formula & space group & case & theory & remark & result & measured \\
\hline
hexagonal NbWSe$_4$ & P-6m2 & - & rev-vdW-DF2 & - & density of states N(E) averaged over approximately E$_F$ ± 0.2 eV 0.474 states/eV per atom & - \\
1T-HfS2 & P-3m1 & -1.2% biaxial strain in the (0001) plane & PBE+D3(BJ) & - & total (electronic + ionic) dielectric constant 30.7 & unstrained HfS2 (P-3m1): static permittivity = 23.1 (in the basal plane, infrared reflectivity) \\
orthorhombic Mn$_2$Fe$_3$Ni$_3$ & Pmm2 & - & PBEsol & doubtful & crystallographic density D$_x$ 8.932 g/cm³; avg. NN distance r$_{NN}$ 2.426 Å; lattice constant a 2.450 Å; unit cell dimension b 7.956 Å; lattice constant c 4.325 Å; average distance from the Ni site to its 12 nearest neighbors 2.467 Å & - \\
orthorhombic Mg$_3$Cu$_5$ & C222 & uniaxial [001] strain of -2% & PBEsol & - & maximum first-shell bond length around magnesium 2.825 Å; average Poisson strain 0.633 % & - \\
SrTiO3 & P63/mmc & - & HSE06 & - & calculated minimum direct energy gap 3.221 eV & SrTiO3 (cubic perovskite): smallest direct gap = 3.75 eV (Γ-Γ) \\
monoclinic TaTiMo$_2$ & P2/m & lattice fixed to that of TaWMo$_2$ & PBE & - & density of states N(E) averaged over approximately E$_F$ ± 0.2 eV 1.223 states/eV per atom; avg. Fermi velocity v$_F$ 3.633 10⁵ m/s; unscreened plasma energy averaged over polarisation directions 6.468 eV; direction-averaged ρλ 5.992 10⁻¹⁶ Ω m² & - \\
hexagonal ZrCo$_3$B$_2$ & P6/mmm & - & PBEsol & without LO-TO splitting & ω$_{max}$(Γ) 677 cm^-1 & - \\
monoclinic VSnS$_4$ & C2/m & - & PBE & - & density of states N(E) averaged over approximately E$_F$ ± 0.2 eV 0.491 states/eV per atom; spin polarisation near the Fermi level 65.14 %; maximum local spin moment 1.155 μ_B & - \\
monoclinic InAuS$_3$ & Cc & ε$_{biax}$ = -0.75% in the (001) plane & PBEsol & - & maximum first-shell bond length around sulfur 2.627 Å; ε$_{zz}$ (z normal to the (001) plane) 0.284 % & - \\
monoclinic CdMnSe$_2$ & Cm & +1.6% biaxial strain in (010), no Poisson relaxation & PBEsol & - & net magnetization 0.00 μ_B/atom & - \\
PtNiTe2 & R3m & +0.8% biaxial strain in the (0001) plane & PET-OMAD-S (machine-learned potential) & - & volume 21.0 Å3/atom & - \\
trigonal Al$_3$P$_2$As & P3m1 & uniaxial [0001] strain of -1.5% & GW (G0W0 from PBE) & - & calculated minimum direct energy gap 3.086 eV & - \\
Mn3GaN & Pm-3m & +5.4% shear strain between [110] and [001] & LDA & - & net magnetization 0.58 μ_B/atom & - \\
orthorhombic ordered NaTa$_{0.5}$Nb$_{0.5}$O$_3$ & Pmm2 & - & SevenNet-l3i5 (machine-learned potential) & - & volume 12.9 Å3/atom & - \\
tetragonal Fe$_3$Co$_3$Ni$_4$ & P4mm & - & MACE-MPA-0 (machine-learned potential) & - & Voigt–Reuss–Hill shear modulus 92.76 GPa; Young's modulus (Voigt–Reuss–Hill average) 239.7 GPa; C$_{11}$ 329.0 GPa; C$_{12}$ 76.66 GPa; C$_{13}$ 152.0 GPa; C$_{33}$ 321.1 GPa & - \\
orthorhombic YRu$_2$RhSi$_2$ & Cmmm & shear strain of +2.25% between the [100] and [001] directions & LDA & - & density of states N(E) averaged over approximately E$_F$ ± 0.2 eV 0.662 states/eV per atom & - \\
trigonal Hf$_2$TaSe$_6$ & P-3m1 & - & rev-vdW-DF2 & - & density of states N(E) averaged over approximately E$_F$ ± 0.2 eV 0.299 states/eV per atom & - \\
Cr6WO12 & R-3 & - & PBE+U & - & maximum local spin moment 2.990 μ_B & - \\
tetragonal PbSnSeTe & P4/mmm & +2% strain along [110], no Poisson relaxation & LDA & - & avg. NN distance r$_{NN}$ 3.069 Å; minimum first-shell distance around Se 3.069 Å; maximum first-shell bond length around selenium 3.146 Å & - \\
rhombohedral Si$_5$CGe$_4$ & R3m & - & SevenNet-0 (machine-learned potential) & - & volume 19.4 Å3/atom & - \\
YTaO4 & C2/m & - & PBE & doubtful & harmonic mean of the directional hole effective masses 9.033 m0 & - \\
InLiMn2O4 & Pmm2 & - & PBEsol & - & crystallographic density D$_x$ 5.666 g/cm³; avg. NN distance r$_{NN}$ 2.133 Å; lattice constant a 3.181 Å; unit cell dimension b 4.260 Å; lattice constant c 6.393 Å; average distance from the In site to its 6 nearest neighbors 2.216 Å & - \\
β-tungsten disilicide & - & ε$_{biax}$ = +0.75% in the (10-10) plane & PET-OMAD-S (machine-learned potential) & - & volume 13.5 Å3/atom & unstrained WSi2 (I4/mmm): volume = 13.48 Å³/atom (diffraction) \\
Mg5Ni9P7 & P-6 & - & PBE & - & heat of formation -0.60 eV atom⁻¹ & - \\